- NbAl (Pnma): DFT-r2SCAN theoretical electronic band gap 0.0 eV
- luzonite (AsCu3S4): DFT-HSE06 (remark: doubtful) theoretical electronic band gap 0.7 eV [experiment: band gap 1.2 eV]
- Ag2BaSe4Si (I-42m), under biaxial strain of +0.5% in the (001) plane: HISS (remark: without LO-TO splitting) highest Γ-point phonon frequency 432 cm-1
- ordered Sn0.1Ge0.3Si0.6 (I-4m2): DFT-PBEsol bulk modulus B0 79 GPa
- Mg2CdZnTe4 (Cm): MACE-MPA-0+D3(BJ) (machine-learned potential) formation energy -0.6 eV per atom
- HV (Cccm), with the lattice vectors of TaH: DFT-PBEsol electron-phonon resistivity at 300 K 43 μΩ·cm
- CdF6Si (Fm-3m): DFT-r2SCAN minimum optical phonon frequency ω_min at the Γ point (imaginary modes negative) -62.46 cm-1, mean electronic dielectric constant ε∞ 1.903, n∞ (orientational average) 1.379, double refraction (ne − no) 0.000
- BeS (P-3m1), (0001) in-plane biaxial strain of -3%, no out-of-plane cell relaxation: r2SCAN+D3(BJ) (remark: without LO-TO splitting) highest Γ-point phonon frequency 662 cm-1
- AgCuO6V2 (R3): DFT-PBEsol electron band mass 1.92 m0
- In4N5Ti (I-4m2): DFT-HSE06 (remark: doubtful: a missing or small moment may come from starting with too little spin, or none; without LO-TO splitting) highest Γ-point phonon frequency 599 cm-1
- Ge2Mo3SiTi3 (P-62m), uniaxial strain ε = +1% along [0001]: mBEEF N(E) within ~0.2 eV of EF 0.796 states/eV per atom, ΔE vs. the undeformed cell 0.798 meV/atom, uniaxial stress (tension positive) 1.977 GPa
- Cu2HgSe2SnTe2 (Fmm2), uniaxial strain ε = -0.5% along [010]: DFT-r2SCAN V/N 27 Å^3/atom
- AsMgRu (P-62m): optB88-vdW V/N 16 Å^3/atom
- Si2TaW2Zr (Fmm2): MACE-MPA-0 (machine-learned potential) bulk modulus B0 229 GPa
- Ge2O3S (P2_1): DFT-r2SCAN low-frequency dielectric constant 6
- AlNi6Zr (P4/mmm): r2SCAN+SOC V/N 12 Å^3/atom
- AuMgCuZn (F-43m): WC V/N 15 Å^3/atom
- CrPb2 (I4/mmm): DFT-r2SCAN (remark: not the ground state) formation energy 0.3 eV per atom
- Na8SF6 (R-3): DFT-HSE06 (remark: without LO-TO splitting) highest Γ-point phonon frequency 316 cm-1
- Ag2CuSbS4 (I-42m): DFT-PBEsol (remark: without LO-TO splitting) highest Γ-point phonon frequency 309 cm-1
- HfK2O6Te (Fm-3m): SevenNet-l3i5 (machine-learned potential) bulk modulus B0 154 GPa
- Ca2Ni2Zn (Immm), under biaxial strain of -0.8% in the (100) plane: OFR2 V/N 18 Å^3/atom
- Ti2Hf3CN4 (P-6m2): DFT (LDA) (remark: doubtful: it includes the strain energy of another functional's geometry) formation energy -1.7 eV per atom
- Bi2GaInMg4N8 (Pm): DFT-PBEsol bulk modulus B0 120 GPa
- Al4CdO7 (C2/c): DFT-r2SCAN mean electronic dielectric constant ε∞ 2.863, n∞ (orientational average) 1.692
- Br3ClSe4V4 (Cm): rVV10 (remark: doubtful: the cell and its end members may not have kept one structure) mixing energy relative to VSeBr and VSeCl in the P21/m structure -6.369 meV/atom
- Na2HgSiS4 (I-42m): DFT-HSE06 crystallographic density Dx 3.426 g/cm^3, average nearest-neighbor distance ⟨dNN⟩ 2.337 Å, a-axis lattice constant 5.537 Å, c 12.74 Å, average distance from the S site to its first coordination shell 2.132 Å
- AgAuMgY (F-43m): DFT-PBEsol c44 22.78 GPa, Drude plasma energy ħω_p averaged over directions 5.681 eV, product of resistivity and electron mean free path, averaged over directions 10.40 10⁻¹⁶ Ω m², Poisson's ratio νH in the Hill approximation 0.387, polycrystalline longitudinal elastic wave velocity vl 3.621 km/s, S-wave velocity of the polycrystalline material 1.556 km/s
- C3OZr4 (Cmmm): PET-OMAD-S (machine-learned potential) minimum optical phonon frequency ω_min at the Γ point (imaginary modes negative) 170.5 cm-1
- AlBNP (Pmm2), -2% biaxial strain in the (010) plane: DFT-r2SCAN (remark: doubtful) ΔE vs. the undeformed cell 6.847 meV/atom
- HgPb3Sn2Te6 (C2/m): DFT-r2SCAN N(E) within ~0.4 eV of EF 0.246 states/eV per atom
- Sr3Bi2Se4Te2 (R-3m), on the lattice of Sr3Bi2S4Te2: r2SCAN+D3(BJ) minimum optical phonon frequency ω_min at the Γ point (imaginary modes negative) 27.98 cm-1